First-principles data

rigid-ion Morse (force field) gives MnZnO$_2$ (No. 8) (remark: doubtful) a Hill shear modulus of 25.45 GPa, a Young's modulus (Voigt–Reuss–Hill average) of 71.04 GPa, a highest phonon frequency at q = 0 for the cell used in the calculation of 616.9 cm^-1, a ν (Hill average) of 0.396, a polycrystalline P-wave velocity of 5.447 km/s and a transverse sound velocity v$_t$ of the polycrystalline aggregate of 2.263 km/s.

AM05 predicts that wurtzite indium(III) antimonide (No. 186) (remark: doubtful) has a Hill shear modulus of 19.32 GPa, a Young's modulus (Voigt–Reuss–Hill average) of 50.14 GPa, an elastic stiffness c11 of 69.01 GPa, an elastic stiffness c12 of 33.12 GPa, an elastic stiffness c13 of 21.64 GPa and an elastic stiffness c33 of 81.64 GPa. Measurements on InSb (F-43m) find a shear modulus of 22.1 GPa (isotropic average of measured elastic constants). Measurements on InSb (zincblende, F-43m) find a Young's modulus of 61.9 GPa (isotropic polycrystal average).

SevenNet-l3i5 (machine-learned potential) predicts that PbLa$_2$TiO$_6$ (No. 148) has a Hill shear modulus of 36.30 GPa, a Young's modulus (Voigt–Reuss–Hill average) of 95.60 GPa, an elastic stiffness c11 of 182.9 GPa, an elastic stiffness c12 of 95.68 GPa, an elastic stiffness c13 of 36.61 GPa and an elastic stiffness c33 of 119.0 GPa.

PET-OMAD-S (machine-learned potential) predicts that AuCuSn$_2$ (No. 164) has a Hill shear modulus of 28.21 GPa, a Young's modulus (Voigt–Reuss–Hill average) of 76.21 GPa, an elastic stiffness c11 of 110.9 GPa, an elastic stiffness c12 of 72.54 GPa, an elastic stiffness c13 of 62.50 GPa and an elastic stiffness c33 of 151.9 GPa.

PET-OMat-S (machine-learned potential) gives Hf$_5$TaN$_6$ (No. 10) a Hill shear modulus of 125.5 GPa, a Young's modulus (Voigt–Reuss–Hill average) of 325.6 GPa, a ν (Hill average) of 0.297, a polycrystalline P-wave velocity of 5.586 km/s, a transverse sound velocity v$_t$ of the polycrystalline aggregate of 3.000 km/s and an elastic-constant Debye temperature T$_D$ of 442.0 K.

PBEsol+D3(BJ) predicts that wurtzite CdS (P63mc) has a Hill shear modulus of 14.99 GPa, a Young's modulus (Voigt–Reuss–Hill average) of 42.07 GPa, an elastic stiffness c11 of 91.88 GPa, an elastic stiffness c12 of 65.23 GPa and an elastic stiffness c13 of 57.35 GPa. Experiment gives CdS (P63mc) a shear modulus of 15 GPa, a Young's modulus of 42 GPa (hexagonal, 293 K, polycrystal average from single-crystal data), a C11 of 85.8 GPa, a C12 of 58.1 GPa (wurtzite, 300 K) and a C13 of 47.5 GPa (hexagonal, single crystal, 298 K).

MACE-MPA-0 (machine-learned potential) gives Cu$_4$Al$_3$GaO$_8$ (No. 164) a Hill shear modulus of 68.76 GPa, a Young's modulus (Voigt–Reuss–Hill average) of 180.3 GPa, an elastic stiffness c11 of 252.7 GPa, an elastic stiffness c12 of 82.73 GPa, an elastic stiffness c13 of 86.55 GPa and an elastic stiffness c33 of 464.6 GPa.

SevenNet-l3i5 (machine-learned potential) gives TiWNi$_3$Al$_3$ (No. 160) a Hill shear modulus of 46.33 GPa, a Young's modulus (Voigt–Reuss–Hill average) of 127.5 GPa, an elastic stiffness c11 of 268.9 GPa, an elastic stiffness c12 of 181.4 GPa, an elastic stiffness c13 of 93.55 GPa and an elastic stiffness c33 of 275.5 GPa.

r²SCAN+D3(BJ) gives WSeTe (P-6m2) a Hill shear modulus of 36.84 GPa, a Young's modulus (Voigt–Reuss–Hill average) of 87.83 GPa, an elastic stiffness c11 of 172.2 GPa, an elastic stiffness c12 of 32.24 GPa and an elastic stiffness c13 of 11.24 GPa.

GGA-PBEsol predicts that MgZnSSe (P3m1) has a Hill shear modulus of 20.86 GPa, a Young's modulus (Voigt–Reuss–Hill average) of 56.17 GPa, an elastic stiffness c11 of 93.44 GPa, an elastic stiffness c12 of 49.46 GPa and an elastic stiffness c13 of 41.34 GPa.

GGA-PBEsol gives GeSiO4 (F-43m) a Hill shear modulus of 41.01 GPa, a Young's modulus (Voigt–Reuss–Hill average) of 111.5 GPa, an elastic stiffness c11 of 159.6 GPa, an elastic stiffness c12 of 117.5 GPa and an elastic stiffness c44 of 63.92 GPa.

PET-MAD-S 1.6 (machine-learned potential) predicts that TlHgCl$_3$ (No. 221) has a Hill shear modulus of 11.96 GPa, a Young's modulus (Voigt–Reuss–Hill average) of 32.31 GPa, an elastic stiffness c11 of 60.21 GPa, an elastic stiffness c12 of 23.89 GPa, an elastic stiffness c44 of 8.99 GPa and a ν (Hill average) of 0.350.

PET-OMat-S (machine-learned potential) predicts that WRuSi (No. 189) has a Hill shear modulus of 114.4 GPa, a Young's modulus (Voigt–Reuss–Hill average) of 299.0 GPa, an elastic stiffness c11 of 439.6 GPa, an elastic stiffness c12 of 174.5 GPa, an elastic stiffness c13 of 181.3 GPa and an elastic stiffness c33 of 371.5 GPa.

PET-OMat-S (machine-learned potential) gives PdIrGeSi (Pmn21) a Hill shear modulus of 72.71 GPa and a Young's modulus (Voigt–Reuss–Hill average) of 190.6 GPa.

GGA-PBE predicts that diamond-cubic germanium has a Hill shear modulus of 44.80 GPa, a Young's modulus (Voigt–Reuss–Hill average) of 107.4 GPa, an elastic stiffness c11 of 104.2 GPa, an elastic stiffness c12 of 37.06 GPa, an elastic stiffness c44 of 54.35 GPa and a ν (Hill average) of 0.199. Experimentally, it has a shear modulus of 54.5 GPa (isotropic aggregate from single-crystal elastic data), a Young's modulus of 130 GPa, a C11 of 128.5 GPa (300 K), a C12 of 48 GPa (single crystal, 300 K), a C44 of 68 GPa (diamond, 300 K) and a Poisson's ratio of 0.207 (isotropic average of measured elastic constants).

PET-MAD-S 1.6 (machine-learned potential) predicts that BaCaGa$_2$Bi$_2$ (No. 10) has a Hill shear modulus of 16.62 GPa and a Young's modulus (Voigt–Reuss–Hill average) of 42.80 GPa.

PET-OMAD-S (machine-learned potential) gives InGaAlAs$_3$ (No. 1) a Hill shear modulus of 30.95 GPa, a Young's modulus (Voigt–Reuss–Hill average) of 79.33 GPa, a highest phonon frequency at q = 0 for the cell used in the calculation of 346.1 cm^-1 and a configurational energy (Cm ordering taken as zero) of 1.965 meV/atom.

PET-OMat-S (machine-learned potential) gives AgLi (P4/mmm) a Hill shear modulus of 11.89 GPa, a Young's modulus (Voigt–Reuss–Hill average) of 32.42 GPa, an elastic stiffness c11 of 43.24 GPa, an elastic stiffness c12 of 37.58 GPa, an elastic stiffness c13 of 37.61 GPa and an elastic stiffness c33 of 43.32 GPa.

SevenNet-l3i5 (machine-learned potential) predicts that KLaNb$_2$O$_6$ (No. 123) has a Hill shear modulus of 66.38 GPa, a Young's modulus (Voigt–Reuss–Hill average) of 175.8 GPa, a ν (Hill average) of 0.325, a polycrystalline P-wave velocity of 6.754 km/s, a transverse sound velocity v$_t$ of the polycrystalline aggregate of 3.442 km/s and an elastic-constant Debye temperature T$_D$ of 480.7 K.

MACE-MPA-0 (machine-learned potential) gives Zn$_2$SbTaAs$_4$ (No. 25) a Hill shear modulus of 13.70 GPa, a Young's modulus (Voigt–Reuss–Hill average) of 38.31 GPa, a ν (Hill average) of 0.398, a polycrystalline P-wave velocity of 3.688 km/s, a transverse sound velocity v$_t$ of the polycrystalline aggregate of 1.516 km/s and an elastic-constant Debye temperature T$_D$ of 173.5 K.

PET-OMat-S (machine-learned potential) gives Ag$_3$Zn (No. 166) a Hill shear modulus of 21.67 GPa, a Young's modulus (Voigt–Reuss–Hill average) of 60.03 GPa, an elastic stiffness c11 of 120.9 GPa, an elastic stiffness c12 of 68.35 GPa, an elastic stiffness c13 of 66.63 GPa and an elastic stiffness c33 of 139.5 GPa.

EAM (force field) gives CoAgCu (No. 44) a Hill shear modulus of 31.49 GPa, a Young's modulus (Voigt–Reuss–Hill average) of 87.61 GPa, a ν (Hill average) of 0.391, a polycrystalline P-wave velocity of 4.347 km/s, a transverse sound velocity v$_t$ of the polycrystalline aggregate of 1.838 km/s and an elastic-constant Debye temperature T$_D$ of 258.7 K.

rigid-ion Morse (force field) predicts that Ca$_2$ZrTiO$_6$ (No. 99) has a Hill shear modulus of 82.50 GPa, a Young's modulus (Voigt–Reuss–Hill average) of 209.9 GPa, a ν (Hill average) of 0.272, a polycrystalline P-wave velocity of 8.015 km/s, a transverse sound velocity v$_t$ of the polycrystalline aggregate of 4.483 km/s and an elastic-constant Debye temperature T$_D$ of 635.9 K.

PET-OMat-S (machine-learned potential) gives cadmium(II) telluride (No. 225) (on the lattice of MnTe) a Hill shear modulus of 30.04 GPa, a Young's modulus (Voigt–Reuss–Hill average) of 82.74 GPa, an elastic stiffness c11 of 219.4 GPa, an elastic stiffness c12 of 58.56 GPa, an elastic stiffness c44 of 13.28 GPa and a ν (Hill average) of 0.377. In experiments on unstrained CdTe (F-43m), the shear modulus is 14.2 GPa. In experiments on unstrained CdTe (zincblende, F-43m), the Young's modulus is 37 GPa and the Poisson's ratio is 0.41.